Computed values

Crystal & Space group & System & Method & Remark & Result & measured \\
\hline
MgNi$_{2}$O$_{3}$ & Cmmm & - & optB88-vdW & doubtful: it includes the strain energy of another functional's geometry & formation enthalpy -1.41 eV per atom & - \\
PdCu$_{4}$Ag & F-43m & - & MACE-MPA-0 (machine-learned potential) & - & lowest optical-branch frequency at the BZ center (negative for an imaginary mode) 61.52 cm-1 & - \\
In$_{2}$AlPAs$_{2}$ & P-3m1 & - & r²SCAN & - & atomic volume 20.7 Å3/atom & - \\
Sr3RuO6 & C2/m & - & MACE-MPA-0 (machine-learned potential) & - & formation enthalpy -2.26 eV per atom & - \\
BaLaPd$_{2}$P$_{2}$ & P-3m1 & -1.2% biaxial strain in the (0001) plane & r²SCAN & - & lattice parameter a 4.192 Å; c-axis lattice parameter 8.827 Å; density 6.811 g/cm³; average distance from each atom to its closest neighbor 2.699 Å; shortest center-to-vertex distance in the Ba coordination polyhedron 3.364 Å; maximum first-shell bond length around barium 3.415 Å & - \\
Nb$_{2}$N & P4$_{2}$/mnm & - & HSE06 & doubtful: it includes the strain energy of another functional's geometry & formation enthalpy -0.93 eV per atom & Nb2N (hexagonal, P63/mmc): formation enthalpy -248.7 kJ/mol \\
AuInO$_{2}$ & P6$_{3}$/mmc & - & PBEsol & - & N(E) within ~0.2 eV of E$_{F}$ 0.181 states/eV per atom & - \\
Ag$_{2}$ZnI$_{4}$ & Aem2 & - & PET-MAD-S 1.6 (machine-learned potential) & - & formation enthalpy -0.59 eV per atom & - \\
In$_{3}$AlGa$_{2}$P$_{3}$Sb$_{3}$ & P31m & - & r²SCANh & - & calculated E$_{g}$^dir 0.760 eV & - \\
WCo$_{2}$ & Fd-3m & - & RPA@PBEsol & doubtful: it includes the strain energy of another functional's geometry & formation enthalpy 0.12 eV per atom & - \\
UNiSb & P6$_{3}$/mmc & - & PBEsol & doubtful: this method may have relaxed the cell to another structure than the given one & atomic volume 18.2 Å3/atom & - \\
Fe$_{5}$RhPt$_{2}$ & I4/mmm & - & PBEsol & - & lattice parameter a 5.282 Å; c-axis lattice parameter 7.308 Å; density 12.58 g/cm³; average distance from each atom to its closest neighbor 2.612 Å & - \\
Ta$_{5}$Rh & Cmmm & +3% uniaxial strain along [100] & PBEsol & doubtful: the average over energy may be far from the value at the Fermi level itself, and can even change the other way & N(E) within ~0.2 eV of E$_{F}$ 0.694 states/eV per atom & - \\
Ni$_{2}$AgSn & Ama2 & - & r²SCAN & - & maximum first-shell bond length around tin 2.880 Å & - \\
Cu$_{2}$Ga$_{4}$S$_{6}$IBr & P1 & at 1.5 GPa & PBEsol & doubtful: two programs disagree under PBEsol & direction-averaged hole mass m$_{h}$ (harmonic mean) 0.967 m_e & - \\
Ag$_{2}$Cu$_{3}$PdSn$_{2}$ & Pm & - & r²SCAN & - & average of the 12 shortest interatomic distances from the Pd site 2.820 Å & - \\
SnHgZn$_{2}$S$_{4}$ & I-42m & -1% biaxial strain in the (001) plane & r²SCAN & - & calculated electronic band gap 1.33 eV & - \\
MgHf$_{3}$N$_{4}$ & I4/mmm & - & r²SCAN & - & N(E) within ~0.2 eV of E$_{F}$ 0.193 states/eV per atom & - \\
VNi$_{2}$Se$_{6}$ & C2/m & - & rVV10 & - & atomic volume 20.8 Å3/atom & - \\
Zr$_{2}$Ta$_{3}$NbN$_{2}$ & P4mm & - & PBEsol & - & calculated electronic band gap 0.00 eV & - \\
ZrCrAs & Pnma & on the lattice of ZrCrP & r²SCAN+rVV10 & - & net spin moment 0.00 Bohr magnetons per atom & - \\
hexagonal Fe$_{3}$Ge & - & -1.2% biaxial strain in the (0001) plane & PBEsol & - & N(E) within ~0.2 eV of E$_{F}$ 0.768 states/eV per atom; electron spin polarization in an energy window around E$_{F}$ -22.53 %; maximum local spin moment 2.062 Bohr magnetons; MAE (positive for easy axis) 0.008 meV per atom; K$_{u}$ 0.116 MJ/m³; orbital moment m$_{orb}$ of the most strongly magnetic element 0.048 Bohr magnetons & unstrained Fe3Ge (hexagonal kagome, Mn3Sn type, P63/mmc): ordered moment 2 μB (for Fe) \\
C$_{14}$H$_{24}$CoN$_{2}$O$_{15}$As$_{4}$ & C2/c & - & LDA+U & - & maximum local spin moment 2.690 Bohr magnetons & - \\
Mo$_{3}$W$_{3}$Si$_{2}$ & R32 & -1% biaxial strain in the (0001) plane & HSE06 & - & calculated electronic band gap 0.00 eV & - \\